{"compound": "trigonal Mo2Ru", "space_group": "P-3m1", "method": "MACE-MPA-0 (machine-learned potential)", "volume [Å^3/atom]": 15.1}
{"compound": "tetragonal HfZrSe4", "space_group": "P-4m2", "method": "DFT (PBEsol)", "volume [Å^3/atom]": 23.1}
{"compound": "cubic TaScSn2O6", "space_group": "Fm-3m", "system": "pressure: 10 GPa", "method": "DFT (PBEsol)", "volume [Å^3/atom]": 12.5}
{"compound": "anatase TiO2", "space_group": "I41/amd", "system": "at 4 GPa", "method": "PBEsol+U", "volume [Å^3/atom]": 11.2, "lab value": "TiO2 (I41/amd) at ambient pressure: volume 11.17 Å³/atom (diffraction)"}
{"compound": "trigonal GaIn2P3", "space_group": "P3m1", "method": "GFN1-xTB (tight binding)", "volume [Å^3/atom]": 24.9}
{"compound": "monoclinic Ni4CoSi10", "space_group": "C2/m", "system": "(001) plane strained biaxially by -0.5%", "method": "DFT (PBE)", "volume [Å^3/atom]": 13.2}
{"compound": "monoclinic Sn3MgO4", "space_group": "Cm", "system": "under uniaxial strain of +1.2% in the [001] direction", "method": "PBE+D3(BJ)", "volume [Å^3/atom]": 16.1}
{"compound": "rhombohedral BiCuF4", "space_group": "R-3m", "method": "LAK", "volume [Å^3/atom]": 14.4}
{"compound": "hexagonal Mg2Li", "space_group": "P63/mmc", "system": "under uniaxial strain of +2% in the [0001] direction", "method": "DFT (PBE)", "volume [Å^3/atom]": 22.1}
{"compound": "In4P2AsSb", "space_group": "R3m", "method": "PBE+D3", "volume [Å^3/atom]": 29.2}
{"compound": "defect chalcopyrite Ga2ZnTe4", "space_group": "I-4", "method": "PET-OMAD-S+D3(BJ) (machine-learned potential)", "volume [Å^3/atom]": 28.0}
{"compound": "orthorhombic GeSi5", "space_group": "Pmma", "system": "under uniaxial strain of -1.6% in the [010] direction", "method": "DFT (r2SCAN)", "volume [Å^3/atom]": 20.3}
{"compound": "hexagonal AlBAs2", "space_group": "P-6m2", "method": "r2SCAN+D3(BJ)", "remark": "doubtful: it relaxed to a cell whose proportions differ from the given one's by over 8%", "volume [Å^3/atom]": 23.0}
{"compound": "4H-ZnS", "space_group": "P63mc", "system": "started as P63mc (form 2)", "method": "MACE-MPA-0+D3(BJ) (machine-learned potential)", "volume [Å^3/atom]": 19.5, "lab value": "volume 19.81 Å³/atom (4-layer polytype, diffraction)"}
{"compound": "monoclinic Cd6STe5", "space_group": "Cm", "method": "DFT (PBE)", "volume [Å^3/atom]": 34.4}
{"compound": "trigonal ScCuCs2Cl6", "space_group": "P-3m1", "method": "DFT (PBE)", "volume [Å^3/atom]": 29.2}